Computed values

Sn2SiC (space group P3m1), +2% uniaxial strain along [0001], other dimensions held by DFT (r2SCAN) (remark: doubtful) -> mean Fermi speed 3.549 10⁵ m/s
ordered W₀.₅Mo₀.₅Rh (space group Pmmm) by vdW-DF2 (remark: doubtful) -> mean Fermi speed 5.225 10⁵ m/s
TiSi (space group P4/mmm) by DFT (r2SCAN) -> mean Fermi speed 5.300 10⁵ m/s
ScZrRuRh (space group F-43m) by mBEEF (remark: doubtful) -> mean Fermi speed 3.933 10⁵ m/s
body-centered cubic V, -1.5% uniaxial strain along [111] by DFT-LDA -> mean Fermi speed 3.963 10⁵ m/s, isotropically averaged Drude plasma energy 8.296 eV, bare in-plane plasma frequency ω_p,ab 8.283 eV, intraband plasma frequency ω_p (E ∥ c) 8.321 eV, direction-averaged ρλ 3.400 10⁻¹⁶ Ω m², basal-plane resistivity scaling figure of merit (ρ_0λ) 3.393 10⁻¹⁶ Ω m²; vs lab value: unstrained V (Im-3m): plasma energy 5.2 eV, plasma energy 5.16 eV (Drude fit by eye to infrared optical constants), plasma energy 5.29 eV (from infrared Drude fit, optical)
SnPdScMg (space group F4̄3m) by DFT (PBEsol) (remark: doubtful) -> mean Fermi speed 5.907 10⁵ m/s
SnAu₂Mg (space group P4/mmm) by hybrid DFT (HSE06) (remark: doubtful) -> mean Fermi speed 11.28 10⁵ m/s
GeTe₂ (space group P3̄m1) by r²SCAN+rVV10 (remark: doubtful) -> mean Fermi speed 10.17 10⁵ m/s
Cu2SbTe (space group P-6m2) by WC (remark: doubtful) -> mean Fermi speed 8.159 10⁵ m/s
IrCu3 (space group Pm-3m) by hybrid DFT (HSE06) -> mean Fermi speed 4.356 10⁵ m/s, polycrystalline shear modulus in the Voigt-Reuss-Hill approximation 49.42 GPa, Young's modulus (Voigt–Reuss–Hill average) 136.3 GPa, C11 206.2 GPa, C12 179.7 GPa, C44 109.3 GPa
CuAuSn (space group I4mm) by hybrid DFT (HSE06) (remark: doubtful) -> mean Fermi speed 12.19 10⁵ m/s
SrSbAs (space group P3m1) by AM05 (remark: doubtful) -> mean Fermi speed 6.060 10⁵ m/s
WZn2Ag (space group P4/mmm) by vdW-DF3-opt1 (remark: doubtful) -> mean Fermi speed 7.671 10⁵ m/s
Pt₂YCa (space group P4/mmm), +1.5% uniaxial strain along [001], other dimensions held by hybrid DFT (HSE06) (remark: doubtful) -> mean Fermi speed 6.494 10⁵ m/s
InAu₂Zr (space group Pmmm) by r²SCAN+SOC (remark: doubtful) -> mean Fermi speed 6.251 10⁵ m/s
ZnAgAu₂ (space group P4/mmm) by hybrid DFT (HSE06) (remark: doubtful) -> mean Fermi speed 11.29 10⁵ m/s
Ga₂Zr (space group P6/mmm), +3% shear strain between [0001] and [11-20] by SOGGA (remark: doubtful) -> mean Fermi speed 4.905 10⁵ m/s
Al₂NbTi (space group Fm3̄m) by SCAN -> mean Fermi speed 3.801 10⁵ m/s
La2Au (space group Fm-3m) by DFT (PBEsol) (remark: doubtful) -> mean Fermi speed 2.941 10⁵ m/s
RuRhGa2 (space group Fm-3m) by DFT (r2SCAN) (remark: doubtful) -> mean Fermi speed 8.596 10⁵ m/s
ZnV (space group P2₁/m), on the lattice of VCu by hybrid DFT (HSE06) (remark: doubtful) -> mean Fermi speed 3.729 10⁵ m/s
CdAu₃ (space group Pm3̄m) by WC (remark: doubtful) -> mean Fermi speed 10.98 10⁵ m/s
Rh₂WMg (space group P4/mmm), +4.5% biaxial strain in the (100) plane by DFT (PBEsol) (remark: doubtful) -> mean Fermi speed 4.654 10⁵ m/s, energy relative to the unstrained structure 54.75 meV atom⁻¹
1T-PdSe₂ (space group P3̄m1) by rev-vdW-DF2 (remark: doubtful) -> mean Fermi speed 5.322 10⁵ m/s